Simulation summary

rhombohedral Mn2Ge3S2Se3 (R3m, #160) (pressurized to 0.5 GPa) was studied in HSE, where its average volume per atom equals 20.4 A^3/atom.

orthorhombic AgNCO (Cmcm, #63) was studied in SCAN+rVV10 (remark: doubtful: it relaxed to a cell whose proportions differ from the given one's by over 8%), where its average volume per atom equals 14.2 A^3/atom.

Within HSE, rhombohedral CsIS3 (R3m, #160) is found to have an average volume per atom of 35.7 A^3/atom.

In the lab, CaTa2O6 (Pnma) shows a volume of 12.41 Å³/atom (diffraction). monoclinic CaTa2O6 (C2/m, #12) was studied in r²SCAN, where its average volume per atom equals 13.7 A^3/atom.